Computed values

In2CaN2 in P6_3/mmc
functional: r²SCAN
total magnetic moment per atom: 0.00 μB per atom

LaCuGeTe3 in Cmcm
functional: HSE06 with spin-orbit coupling
calculated E_gap: 0.86 eV

AgS2 in Pnnm
functional: r²SCAN
E_f: -0.08 eV/atom

AlTl2CuP2 in Ibam
functional: r2SCAN+rVV10
cell volume per atom: 21.5 A^3/atom

GaBiO3 in P4mm
functional: r²SCAN
cell volume per atom: 12.9 A^3/atom

HfSiTe4 in Cmc2_1
functional: r2SCAN+rVV10 with independent particles and r2SCAN+rVV10's gap
ion-clamped dielectric constant within the independent-particle approximation (IPA): 14.00
spread in the absorption edge across light polarizations: 0.15 eV

PaAuLa2O6 in P6_3/mmc, temperature: 300
functional: Boltzmann equation in PET-MAD, on a structure that the potential relaxed and DFT didn't
mean lattice thermal conductivity κL at room temperature (BTE, machine learning potential): 6.45 W m-1 K-1
phonon thermal conductivity in the direction of highest conductivity at room temperature from Boltzmann transport calculations with an ML potential: 8.55 W m-1 K-1
MLIP-BTE phonon thermal conductivity at room temperature, minimised over all directions: 5.41 W m-1 K-1
max-to-min anisotropy ratio of the phonon thermal conductivity at room temperature from BTE calculations with a machine-learned force field: 1.58
κL,avg (300 K, isotopically pure, BTE, MLIP): 6.49 W m-1 K-1
MLIP-BTE average phonon linewidth normalized by frequency at room temperature: 2.6 %

Y2H3 in P4_2/mcm
functional: r²SCAN
density: 4.22 g/cm³
decomposition energy (negative if stable): 33 meV atom⁻¹
E_coh per atom: 3.74 eV/atom
density of states at the Fermi level: 0.31 per eV per atom

AgNbO3 in P4mm
functional: vdW-DF-cx
cell volume per atom: 12.5 A^3/atom
measured: AgNbO3 (Pbcm): volume = 12.15 Å³/atom (292 K, diffraction)

CaHfMnH6 in F-43m
functional: r²SCAN
cell volume per atom: 8.2 A^3/atom

ZrCsIBr6 in P-1
functional: r2SCAN+rVV10
cell volume per atom: 35.3 A^3/atom

SrRh4Zn6 in P-6m2, wavelength: 633, thickness: 10
functional: PBEsol, from the optical spectrum
Drude plasma energy ħω_p: 3.82 eV

PbP2F12 in P-4m2
functional: r2SCAN+rVV10
total magnetic moment per atom: 0.00 μB per atom

W3O6(BO3)2 in P1
functional: r²SCAN
total magnetic moment per atom: 0.00 μB per atom

cotunnite-type stannous chloride
functional: r2SCAN+rVV10
ω_max(Γ) without LO-TO splitting: 246 cm⁻¹
Raman shift of the strongest line from 120 to 400 cm⁻¹: 202 cm⁻¹
Raman scattering efficiency of the strongest peak in the 120–400 cm⁻¹ range: 643.6 10⁻⁹ per cm and steradian
total Raman scattering efficiency in the 120–400 cm⁻¹ range (excluding LO modes): 1812.0 10⁻⁹ per cm and steradian
area of the dominant Raman band in the 120–400 cm⁻¹ window normalised to the whole-spectrum area: 19 %

double perovskite UZnBa2O6
functional: HSE
calculated E_gap: 3.62 eV